| formula | symmetry | system | lab value | method | remark | computed band gap [eV] |
|---|---|---|---|---|---|---|
| Sc5AlN6 | C2/m | +3% biaxial strain in the (001) plane | - | HSE06 | - | 1.13 |
| SmB3O6 | C2/c | - | - | PBE0 | - | 4.83 |
| TiWO₅ | I4mm | at 6 GPa | - | HSE06 | - | 2.12 |
| Mg₂CrMoO₈ | Amm2 | -2.25% uniaxial strain along [100], other dimensions held | - | HSE06 | doubtful: the run may have ended in a false, metastable or unconverged electronic or spin state | 3.87 |
| A-type Gd₂O₃ | - | - | Gd2O3 (Ia-3): band gap = 5.2 eV | HSE06 | - | 5.31 |
| ZnHgI₄ | P4̄m2 | -2.4% uniaxial strain along [100], other dimensions held | - | HSE06@PBE | - | 2.43 |
| KAgBrI | R3m | at 1 GPa | - | HSE06@PBE | - | 3.29 |
| FeCo₂MnNi₄ | P4̄m2 | - | - | PBEsol | - | 0.00 |
| CdI2-type MgBr2 | P-3m1 | +0.5% biaxial strain in the (0001) plane | unstrained MgBr2 (P-3m1): band gap = 8.2 eV | WC | - | 4.19 |
| ScGa₃N₄ | Pm | - | - | mBJ | - | 3.44 |
| CoFe | R3̄m | started as R-3m | CoFe (phase not stated): band gap = 0 eV (metallic, no gap) | r2SCAN | - | 0.00 |
| Pt₅InP | P4/mmm | -0.5% biaxial strain in the (110) plane | - | PBE | - | 0.00 |
| CdTeMoO₆ | P4̄2₁m | +2.4% biaxial strain in the (001) plane, other dimensions held | unstrained CdTeMoO6 (tetragonal, P-421m): band gap = 3.59 eV | HSE06@PBE | - | 4.64 |
| alpha-cristobalite GeO₂ | - | -2.4% biaxial strain in the (001) plane, other dimensions held | unstrained GeO2 (rutile, P42/mnm): band gap = 4.68 eV (10 K, optical absorption) | HSE06 | - | 4.98 |
| TaNbCN | Pmm2 | +1% uniaxial strain along [010] | - | PBE | - | 0.00 |
| Sc2GeSiO7 | C2/m | C2/m order with 100% unlike pairs | - | PBE0 | - | 7.27 |